According to r2SCAN, cubic perovskite barium ruthenate (space group No. 221) has a Ba 5d projected DOS at the Fermi level (states/eV per Ba atom) of 0.023, a Ru 4d projected DOS at the Fermi level (states/eV per Ru atom) of 0.83 and an O 2p projected DOS at the Fermi level (states/eV per O atom) of 0.11.

According to r2SCAN, Sc6Pt5In (space group No. 65) has an elastic constant C44 of 26.0 GPa, an elastic constant C55 of 54.9 GPa and an elastic constant C66 of 25.1 GPa.

At the r²SCAN+rVV10 level, Na2Ga3Sb3 (space group No. 62) shows a number of electrons in occupied 4s states per Ga atom of 1.2, a band center ε_4s − E_VBM of occupied Ga states of -6.71 eV, a number of electrons in occupied 4p states per Ga atom of 2.1, a number of electrons in occupied 5s states per Sb atom of 1.5, a band center ε_5s − E_VBM of occupied Sb states of -9.19 eV and a number of electrons in occupied 5p states per Sb atom of 3.6.

According to r2SCAN, Sr2PtO4 (space group No. 64) has a me* (DOS) of 2.8 m₀, a Nc at 300 K of 1.2e+20 cm⁻³, a ΔE to next CB of 1.17 eV, a hole mass of 1.9 m₀, a mdh* of 3.2 m₀ and an effective density of states in the valence band at 300 K of 1.5e+20 cm⁻³.

According to r2SCAN, SrPdTeO6 (space group No. 149) has a mean Bader basin volume V_Bader of Sr of 17.7 Å³, a mean Bader basin volume V_Bader of Pd of 11.1 Å³, a mean Bader basin volume V_Bader of Te of 8.7 Å³ and a mean Bader basin volume V_Bader of O of 14.9 Å³.

At the r2SCAN level, Y2FeNiSi4 (space group No. 38) shows a logarithmic volume derivative of the magnetic moment of 2.29 and a bulk modulus under hydrostatic loading of 120 GPa.

According to r²SCAN+rVV10, Ba3P2O (space group No. 55) has an elastic shear modulus of 23.5 GPa, a modulus of elasticity of 60.0 GPa, a Poisson's ratio of 0.28, a crystallographic density Dx of 5.10 g/cm³, a bulk modulus under hydrostatic loading of 42.3 GPa and an AU of 0.71.

According to r²SCAN+SOC, LaCuW2O8 (space group P-1) has a r2SCAN band gap with spin-orbit coupling of 1.45 eV.

At the r2SCAN level, Sc4IrZn2Ga (space group No. 166) shows a number of electrons in occupied 3d states per Sc atom of 2.0, a normalized first moment of the occupied Sc 3d projected density of states about EF of -2.04 eV, a number of electrons in occupied 5d states per Ir atom of 8.1, a normalized first moment of the occupied Ir 5d projected density of states about EF of -2.95 eV, a number of electrons in occupied 3d states per Zn atom of 9.9 and a normalized first moment of the occupied Zn 3d projected density of states about EF of -7.45 eV.

In experiments on CsRe6S8Br3 (P21/c), the volume is 24.45 Å³/atom (293 K, diffraction). At the r2SCAN level, CsRe6S8Br3 (space group P21/c) shows a mean atomic volume of 25.7 Å³ per atom.

According to r²SCAN+rVV10, CsRbPtTe2 (space group Imm2) has a ΔHf of -0.96 eV per atom.

At the r2SCAN level, Sc6Rh5Sn (space group No. 71) shows a minimum scandium–rhodium bond distance d_min of 2.76 Å and a minimum scandium–tin bond distance d_min of 2.90 Å.

At the r²SCAN+rVV10 level, CsCu2Br2Cl (space group No. 63) shows a number of electrons in occupied 3p states per Cl atom of 5.6 and a band center ε_3p − E_VBM of occupied Cl states of -4.88 eV.

According to r2SCAN, TaNb6Mo (space group Cmmm) has a width of the photon-energy range with hyperbolic dispersion of 0.00 eV and a mean interband ε″ (800–2500 nm) of 22.

At the HSE06 level, K3YBi2S6 (space group No. 12) shows a calculated minimum direct band gap of 2.84 eV, a bandgap calculated with spin–orbit coupling (SOC) of 2.22 eV and a calculated SOC-corrected minimum direct gap of 2.22 eV.

According to r²SCAN+rVV10, BaAg2GeSeS3 (space group No. 1) has a number of electrons in occupied 4d states per Ag atom of 9.8, a band center ε_4d − E_VBM of occupied Ag states of -4.22 eV, a number of electrons in occupied 5p states per Ba atom of 6.0, a band center ε_5p − E_VBM of occupied Ba states of -13.48 eV, a number of electrons in occupied 4s states per Ge atom of 1.2 and a band center ε_4s − E_VBM of occupied Ge states of -11.20 eV.

According to r²SCAN+U+rVV10, Al2TiI4Br4 (space group C2/m) has a modulus of the titanium nuclear quadrupole coupling e²Qq/h of 29.6 MHz, a Ti NQR frequency ν_NQR (highest line) of 6.18 MHz, a principal EFG component Vzz at the I site of 37.8 ×10²¹ V/m², a η of the EFG at I of 0.85, a modulus of the iodine nuclear quadrupole coupling e²Qq/h of 629 MHz and an I NQR frequency ν_NQR (highest line) of 170 MHz.

At the r²SCAN+rVV10 level, NaInTeSe (space group No. 9) shows an energy separation between the two highest valence bands of 0.27 eV.

At the r2SCAN level, ScIn (space group No. 63) shows a Sc 3d projected DOS at the Fermi level (states/eV per Sc atom) of 0.95, an In 5s projected DOS at the Fermi level (states/eV per In atom) of 0.035 and an In 5p projected DOS at the Fermi level (states/eV per In atom) of 0.27.

According to r²SCAN+rVV10, Pb(HF2)F3 (space group No. 15) has an E_above_hull of 63 meV atom⁻¹, a cohesive energy of 3.33 eV per atom, a crystallographic density Dx of 5.82 g/cm³ and an E_form (SOC) of -1.880 eV per atom.

At the r²SCAN+rVV10 level, C12H12Cl2GaN (space group No. 4) shows an electron band mass of 3.90 m₀.

At the r2SCAN level, La2AlSn2 (space group Immm) shows a mean Bader basin volume V_Bader of La of 25.9 Å³, a mean Bader basin volume V_Bader of Al of 23.0 Å³ and a mean Bader basin volume V_Bader of Sn of 34.8 Å³.

At the r2SCAN level, Ca2ZnF6 (space group No. 14) shows a minimum zinc–fluorine bond distance d_min of 1.97 Å and a minimum calcium–fluorine bond distance d_min of 2.26 Å.

According to r2SCAN, MnRh3Al2 (space group No. 164) has a real part of the dielectric function at 633 nm of 3.9 and an imaginary part of the relative permittivity at 633 nm of 18.

At the r2SCAN level, RaAc2PtO5 (space group P4/mbm) shows a conduction-band effective mass parallel to the ab plane of 0.64 m₀ and an electron effective mass along c of 1.2 m₀.

According to r2SCAN, MnTeSe (space group No. 216) has a minimum manganese–selenium bond distance d_min of 2.49 Å and a minimum manganese–tellurium bond distance d_min of 2.73 Å.

At the r²SCAN+rVV10 level, CuAl5Po8 (space group C2) shows a calculated minimum direct band gap of 0.46 eV and a bandgap calculated with spin–orbit coupling (SOC) of 0.00 eV.

According to r2SCAN, La3Cu2Ge3 (space group Cmcm) has a number of electrons in occupied 4s states per Ge atom of 1.4, a normalized first moment of the occupied Ge 4s projected density of states about EF of -8.57 eV, a number of electrons in occupied 4p states per Ge atom of 3.1 and a normalized first moment of the occupied Ge 4p projected density of states about EF of -2.38 eV.

According to r2SCAN, the 119Sn Mössbauer spectrum of Pd3InSn2 (space group P21/m) has an average isomer shift relative to CaSnO3 or SnO2 of 1.98 mm/s.

According to r2SCAN, ZrTaMnFe (space group No. 216) has a Mn spin moment magnitude (with SOC) of 0.21 μ_B and a Fe spin moment magnitude (with SOC) of 0.90 μ_B.

According to r2SCAN, KCu4Sb2 (space group No. 166) has a CIE L* of 70, a redness (a*) of -7, a CIELAB b* of -3 and a C* (CIELAB color) of 8.

According to r2SCAN, Mg4Pt3Ag (space group No. 166) has a width of the photon-energy range with hyperbolic dispersion of 0.00 eV and a mean interband ε″ (800–2500 nm) of 43.